{"formula": "Mg4Pd3Cu", "sg": "Pmmm", "xc": "PBEsol", "atomic volume [Å³/atom]": 15.4}
{"formula": "TiAg", "sg": "P4/mmm, no. 123", "measured": "volume = 17.17 Å³/atom (diffraction)", "xc": "SCAN", "atomic volume [Å³/atom]": 16.6}
{"formula": "Ru₈Ag", "sg": "I4/mmm, no. 139", "xc": "PBEsol", "E_f [eV atom⁻¹]": 0.23}
{"formula": "ordered SnTe₀.₂₅S₁.₇₅", "sg": "P3m1, no. 156", "xc": "HSE06+D3(BJ)", "computed smallest direct gap [eV]": 1.555, "hole conductivity effective mass (directional harmonic mean) [mₑ]": 0.512}
{"formula": "Cs₂Na₂NiPdSe₄", "sg": "Pmm2, no. 25", "xc": "r²SCAN+rVV10", "atomic volume [Å³/atom]": 27.9}
{"formula": "Mn₂RhN", "sg": "P-6m2, no. 187", "xc": "SevenNet-0 (machine-learned potential)", "c44 [GPa]": 50.71, "Voigt-Reuss-Hill Poisson ratio ν_VRH": 0.414, "longitudinal acoustic velocity (polycrystalline average) [km s⁻¹]": 6.685, "speed of sound (shear waves, polycrystal) [km s⁻¹]": 2.558, "Debye temperature ΘD from the average sound velocity [K]": 388.9}
{"formula": "YCuS₂", "sg": "C2/m, no. 12", "measured": "YCuS2 (Pnma): volume = 21.06 Å³/atom (diffraction)", "xc": "PET-OMAD-S (machine-learned potential)", "atomic volume [Å³/atom]": 19.8}
{"formula": "PbZn2SnSe4", "sg": "Pmmm", "xc": "PET-OMat-S (machine-learned potential)", "E_f [eV atom⁻¹]": -0.34}
{"formula": "CaAg₄P₂", "sg": "R-3m, no. 166", "xc": "PBEsol", "reflectivity at 589 nm [%]": 50.34, "refractive index at a wavelength of 589 nm": 3.651, "optical constant k at λ = 589 nm": 2.788, "refractive index at a wavelength of 193 nm": 1.395, "optical constant k at λ = 193 nm": 1.714}
{"formula": "Rb₄AgH₅", "sg": "R-3m, no. 166", "xc": "HSE06", "E_f [eV atom⁻¹]": 0.03}
{"formula": "Hf2MnNi3", "sg": "R-3m", "case": "spins tetrahedral", "xc": "LDA", "electronic DOS in a window of about ±0.4 eV centered on the Fermi energy [states/eV per atom]": 1.101, "largest atomic spin magnetic moment [μB]": 1.467}
{"formula": "cubic perovskite CaTiO₃", "measured": "CaTiO3 (orthorhombic perovskite, Pnma): smallest direct gap = 3.5 eV (Gamma-Gamma, approximate)", "xc": "TASK", "computed smallest direct gap [eV]": 3.219}
{"formula": "Zr5SSe9", "sg": "P3m1", "case": "-2% biaxial strain in the (0001) plane", "xc": "HSE06+D3", "lattice constant a [Å]": 3.688, "length of lattice vector c [Å]": 31.64, "volumetric mass density [g/cc]": 5.344, "mean nearest-neighbour (NN) spacing [Å]": 2.650, "shortest Zr–X distance (X in the first shell) [Å]": 2.548, "longest center-to-vertex distance in the Zr coordination polyhedron [Å]": 2.679}
{"formula": "Ag₂Te₂S", "sg": "C2/m, no. 12", "case": "under uniaxial strain of -3% in the [010] direction", "xc": "PBEsol", "atomic volume [Å³/atom]": 25.9}
{"formula": "BaPtPb", "sg": "P213", "xc": "PBEsol", "atomic volume [Å³/atom]": 31.2}
{"formula": "PbSn₂Mg₂Te₅", "sg": "I4mm, no. 107", "case": "under uniaxial strain of +3% in the [110] direction", "xc": "TPSS", "total energy per atom referenced to zero strain [meV atom⁻¹]": 7.819, "uniaxial tensile stress (negative in compression) [GPa]": 2.608}
{"formula": "Cu₄Si", "sg": "I4/m, no. 87", "case": "under uniaxial strain of -1% in the [110] direction", "xc": "r2SCAN", "computed VBM–CBM gap [eV]": 0.00}
{"formula": "Ag₄CuAuNb₂Te₈", "sg": "I-4m2, no. 119", "case": "3 GPa", "xc": "HSE06", "lattice constant a [Å]": 8.790, "length of lattice vector c [Å]": 11.97, "volumetric mass density [g/cc]": 6.816, "mean nearest-neighbour (NN) spacing [Å]": 2.637, "shortest Cu–X distance (X in the first shell) [Å]": 2.540, "longest center-to-vertex distance in the Cu coordination polyhedron [Å]": 2.540}
{"formula": "PAt₃", "sg": "R-3, no. 148", "case": "in the unit cell of AsAt₃", "xc": "DD-r²SCANH", "computed VBM–CBM gap [eV]": 2.02}
{"formula": "Cr₂ZrS₄", "sg": "C2/m, no. 12", "case": "collinear AFM, moments changing sign from one (001) plane to the next", "xc": "vdW-DF2", "remark": "doubtful: it includes the strain energy of another functional's geometry", "energy referenced to the state obtained from a ferromagnetic (FM) initial guess [meV per Cr atom]": 37.09}
{"formula": "HfSeTe", "sg": "P3m1", "xc": "r²SCAN+rVV10", "remark": "doubtful: the gap is so narrow that the bands may be crossed or inverted", "computed smallest direct gap [eV]": 0.949}
{"formula": "TiCu₇", "sg": "Fm-3m, no. 225", "xc": "r²SCAN-L", "electronic DOS in a window of about ±0.2 eV centered on the Fermi energy [states/eV per atom]": 0.696, "DOS spin polarization near EF [%]": 57.82, "largest atomic spin magnetic moment [μB]": 0.570}
{"formula": "Cs₂MgClI₃", "sg": "Immm, no. 71", "xc": "r2SCAN", "atomic volume [Å³/atom]": 41.9}
{"formula": "Sr2Te3", "sg": "P-1", "xc": "r2SCAN", "E_f [eV atom⁻¹]": -1.52}